DFT results

* trigonal WSSe [P-3m1], two-dimensional crystal, 3 ML: PBE+D3(BJ) (remark: doubtful) EA 4.27 eV
* monoclinic ZnTa2O6 (zinc tantalate) [C2], (0 0 1) surface, thickness t = 11.7 Å: GGA-PBEsol EA 2.17 eV
* SnSiGe2 [P3m1], (11-20) surface, 4.2 Å film, hydrogen-capped: GGA-PBE EA 2.99 eV
* MgCdI4 [C2/m], sheet, 4 layers: r2SCAN+D4 EA 3.85 eV
* γ-indium(II) selenide [R3m], two-dimensional crystal, 2 ML: PBE+D3 EA 4.59 eV [experiment: InSe (layered, R3m): electron affinity = 4.45 eV (few layers)]
* PtSe2, sheet: GGA-PBEsol EA 4.33 eV
* orthorhombic magnesium germanium nitride [Pna21], (1 0 0) surface, thickness t = 11.0 Å: GGA-PBEsol EA 3.50 eV
* rhombohedral Cd2SeTe [R3m], (11-20) surface, thickness t = 8.9 Å: HSE06@PBE EA 3.88 eV
* In2GaP3 [P3m1], (11-20) surface, 4.1 Å film: optB88-vdW EA 3.62 eV
* BiSbSe3, two-dimensional crystal: BLYP+D3 EA 4.58 eV
* hexagonal BN (boron nitride) [P-6m2], two-dimensional crystal, 2 ML: vdW-DF-cx (remark: doubtful) EA 1.70 eV [experiment: BN (cubic, F-43m): electron affinity = -0.3 eV]
* diamond-cubic germanium [Fd-3m], (1 1 0) surface, H-passivated thin film, t = 6.1 Å: GGA-PBE EA 3.54 eV
* GaAl2P2As [Imm2], (010) surface, 11.8 Å film: GGA-PBE EA 4.24 eV
* monoclinic YScO3 (yttrium orthoscandate) [P21/m], (0 1 0) surface, thickness t = 5.6 Å: HSE06 EA 1.20 eV
* tetragonal Al5As4Sb [I-4m2], (1 0 0) surface, thickness t = 6.1 Å: HSE06 EA 4.94 eV
* CdNi2Br6 [C2/m], sheet, 1 layer: rev-vdW-DF2 EA 5.49 eV